First-principles data

PET-OMat-S (machine-learned potential) run on monoclinic AgAu2In2Ni [C2], +3% equibiaxial strain in (010) finished: volume = 19.3 Å³ per atom
PBEsol run on rhombohedral ordered Sn0.5Ge1.5SiN4 [R-3m] finished: volume = 9.9 Å³ per atom
SevenNet-l3i5+D3(BJ) (machine-learned potential) run on tetragonal Cl5Cs4Tl [I4], +2.4% strain applied along the [100] axis finished: volume = 40.5 Å³ per atom
LDA run on tetragonal AgC2Cs [P4/mmm] finished: volume = 27.7 Å³ per atom
r2SCAN run on MgZnO2 [P3m1] finished: volume = 11.8 Å³ per atom
r2SCAN run on cubic Bi3Li12Sb [Pm-3m] finished: volume = 18.3 Å³ per atom
r2SCAN run on cubic SnZr3 [Pm-3m] finished: volume = 22.3 Å³ per atom; vs lab value: SnZr3 (Pm-3n): volume = 22.31 Å³/atom (diffraction)
PBEsol+D3(BJ) run on orthorhombic AuGaSrZn2 [Imm2] finished: volume = 19.4 Å³ per atom
HSE06 run on Nb5Ir [Cmmm] finished: volume = 17.0 Å³ per atom
rev-vdW-DF2 run on orthorhombic PRh [Cmcm] finished: volume = 15.5 Å³ per atom
PBEsol run on monoclinic CePd2Sb2Zr [C2/m], +1.5% strain applied along the [11-20] axis finished: volume = 21.2 Å³ per atom
PET-OMAD-S (machine-learned potential) run on orthorhombic ordered Sr3Si0.5Ge0.5O [Imm2], at 1 GPa finished: volume = 24.4 Å³ per atom
r²SCAN+rVV10 run on PbBrI [P21/m], +2% biaxial strain in the (100) plane finished: volume = 40.2 Å³ per atom
PBEsol run on rhombohedral AuCaZn2 [R3m] finished: volume = 20.7 Å³ per atom
PET-OMAD-S (machine-learned potential) run on rhombohedral GeMg2Se6Ti [R3] finished: volume = 22.0 Å³ per atom
MACE-MPA-0 (machine-learned potential) run on ScCuO2 [P-421m] finished: volume = 11.3 Å³ per atom; vs lab value: ScCuO2 (P63/mmc): volume = 12.78 Å³/atom (200 K, diffraction)
revTPSS run on PtS [P42/mmc], -1% uniaxial strain along [100] finished: volume = 18.5 Å³ per atom; vs lab value: unstrained PtS (P42/mmc): volume = 18.36 Å³/atom (diffraction)
PET-OMAD-S (machine-learned potential) run on wurtzite BP, +0.75% equibiaxial strain in (11-20) finished: volume = 11.7 Å³ per atom; vs lab value: unstrained BP (F-43m): volume = 11.77 Å³/atom (diffraction)
r2SCAN run on rhombohedral Al4BaO9Sr2 [R-3m] finished: volume = 11.3 Å³ per atom
PBEsol run on hexagonal MgNiP [P6_3/mmc] finished: volume = 14.7 Å³ per atom
r2SCAN run on tetragonal Rh6VW [P4/mmm] finished: volume = 13.8 Å³ per atom
optB88-vdW run on tetragonal Li6S2Se [I4/mmm] finished: volume = 16.2 Å³ per atom
HSE06 run on hexagonal TeZn [P6_3mc], at 4 GPa finished: volume = 27.0 Å³ per atom; vs lab value: TeZn (F-43m) at ambient pressure: volume = 28.22 Å³/atom (diffraction)
MS1 run on trigonal C3Si2Ti [P3m1] finished: volume = 11.3 Å³ per atom
PET-MAD-S 1.6 (machine-learned potential) run on monoclinic Al2AuIS3 [Cm] finished: volume = 24.2 Å³ per atom
PBEsol run on In2GaAl2P5 [R3m], at 1 GPa finished: volume = 22.0 Å³ per atom
PBEsol run on hexagonal AgBa2LiP2 [P-6m2] finished: volume = 24.8 Å³ per atom
PBEsol run on monoclinic ClMgS2Sb [C2/m] finished: volume = 21.9 Å³ per atom
r²SCAN0+SOC run on trigonal O6PtSrW [P312] finished: volume = 13.9 Å³ per atom
HSE06 run on hexagonal HfZr2 [P6/mmm], -1.5% equibiaxial strain in (0001) finished: volume = 22.2 Å³ per atom
HISS run on hexagonal Ag5Sr [P6/mmm] finished: volume = 22.4 Å³ per atom; vs lab value: volume = 21.47 Å³/atom (diffraction)
LDA run on trigonal InSb2Zn2 [P-3m1] finished: volume = 23.5 Å³ per atom